[RPBE] hcp rhenium: cell volume per atom = 15.1 Å³/atom [experiment: volume = 14.71 Å³/atom (diffraction)]
[rev-vdW-DF2] zircon-type lutetium orthovanadate (I4_1/amd, tetragonal): cell volume per atom = 12.9 Å³/atom [experiment: volume = 12.80 Å³/atom (298 K, diffraction)]
[HSEsol] half-Heusler ZrCoSb (F-43m, cubic): cell volume per atom = 17.8 Å³/atom
[r²SCAN+rVV10] diyttrium carbide electride (R-3m, rhombohedral): cell volume per atom = 22.9 Å³/atom [experiment: volume = 22.71 Å³/atom (diffraction)]
[LDA] gamma′-trinickel aluminide: cell volume per atom = 10.5 Å³/atom
[MS2] YbVO4 (I41/amd): cell volume per atom = 12.9 Å³/atom [experiment: volume = 12.87 Å³/atom (diffraction)]
[optB88-vdW] chalcopyrite magnesium silicon phosphide: cell volume per atom = 21.1 Å³/atom [experiment: volume = 20.65 Å³/atom (diffraction)]
[r²SCAN0] L12 LuPd3: cell volume per atom = 16.5 Å³/atom [experiment: volume = 16.43 Å³/atom (diffraction)]
[PBE0] Magnéli phase V5O9 (P-1, triclinic): cell volume per atom = 10.1 Å³/atom [experiment: volume = 9.99 Å³/atom (diffraction)]
[HSE06] magnesium bromide (P-3m1, trigonal): cell volume per atom = 30.8 Å³/atom
[vdW-DF3-opt2] Pb2O3 (P21/c): cell volume per atom = 15.7 Å³/atom [experiment: volume = 15.28 Å³/atom (diffraction)]
[vdW-DF-cx] Cr3B4 (Immm, orthorhombic): cell volume per atom = 7.9 Å³/atom [experiment: volume = 8.20 Å³/atom (diffraction)]